Simulation summary

HSE03 run on wolframite-type TaScO4(110) slab, 3.7 Å thick film finished: calculated lowest direct bandgap = 5.139 eV
MVS run on AuRbSeS2(100) slab (C2/c), 9.1 Å thick film (remark: doubtful: the cells may differ in a second way, such as a distortion that only some of them made, so their differences needn't come from the stated change) finished: calculated lowest direct bandgap = 2.057 eV
HSE06 hybrid DFT run on Ba3Se2Po(10-10) slab (P-3m1), 16.4 Å thick film finished: calculated lowest direct bandgap = 2.044 eV
r2SCAN+rVV10 run on PdRb2Br4Cl2(101) slab (I4/mmm), 17.6 Å thick film finished: calculated lowest direct bandgap = 0.783 eV
HSE06 hybrid DFT run on Mg3N2 (P63/mmc) finished: calculated lowest direct bandgap = 2.534 eV; vs expt.: Mg3N2 (Ia-3): band gap 2.8 eV
HSE06 hybrid DFT run on CdCaBaSb2 (Cmc2_1) finished: calculated lowest direct bandgap = 1.075 eV
DFT-LDA run on Be2MgSe3 (Cc) finished: calculated lowest direct bandgap = 2.795 eV
HSE06 hybrid DFT run on PbSrSe2(11-20) slab (R-3m), 8.7 Å thick film finished: calculated lowest direct bandgap = 2.521 eV
HSEsol run on Be2CdSe3 (Fdd2) finished: calculated lowest direct bandgap = 3.265 eV
GLLB-SC run on SnGeSe3 (P2_1/c), two-dimensional crystal, 1L nanosheet finished: calculated lowest direct bandgap = 2.409 eV
DFT (PBEsol) run on Zr2Sc2O7(110) slab (C2/m), 15.8 Å thick film (remark: doubtful: the cells may differ in a second way, such as a distortion that only some of them made, so their differences needn't come from the stated change) finished: calculated lowest direct bandgap = 3.914 eV
HISS run on ScLuLa2O6(11-20) slab (P-6m2), 5.6 Å thick film finished: calculated lowest direct bandgap = 4.556 eV
TASK run on Cd4HgS2Se3 (R3m) finished: calculated lowest direct bandgap = 1.182 eV
HISS run on ScSe2 (C2/m) finished: calculated lowest direct bandgap = 2.165 eV
HSE06 hybrid DFT run on ZnSi2O5 (Cmcm) finished: calculated lowest direct bandgap = 6.168 eV
HISS run on SnSr2, (001)-cut slab, roughly 10 angstroms thick finished: calculated lowest direct bandgap = 0.475 eV
HSE06 hybrid DFT run on ZnSnSbBi (R3m), (11-20) surface, 4.5 Å film finished: calculated lowest direct bandgap = 1.212 eV
HSE06 hybrid DFT run on In4HgP4S(11-20) slab (R3m), 6.2 Å thick film finished: calculated lowest direct bandgap = 1.675 eV
HSE06 hybrid DFT run on SrSn2Se3 (Pmc21), (010) surface, 11.0 Å film finished: calculated lowest direct bandgap = 1.699 eV
PBEsol+D3(BJ) run on MgCaS2 (Cmcm) finished: calculated lowest direct bandgap = 2.923 eV
HSE06 hybrid DFT run on InSb3Se6(010) slab (P2_1/m), 8.2 Å thick film finished: calculated lowest direct bandgap = 1.688 eV
HISS run on ordered Mg0.2Hg0.8Te(010) slab (R3m), 6.9 Å thick film (remark: doubtful: the cell's symmetry or starting geometry may have kept it from a lower structure) finished: calculated lowest direct bandgap = 1.873 eV
GW (G₀W₀@r2SCAN) run on NaCN4H3O (Pmma), sheet, 1 layer (remark: doubtful) finished: calculated lowest direct bandgap = 8.557 eV
WC run on CoMnTiGe (F-43m) (remark: doubtful: the gap is so narrow that the bands may be crossed or inverted) finished: calculated lowest direct bandgap = 0.054 eV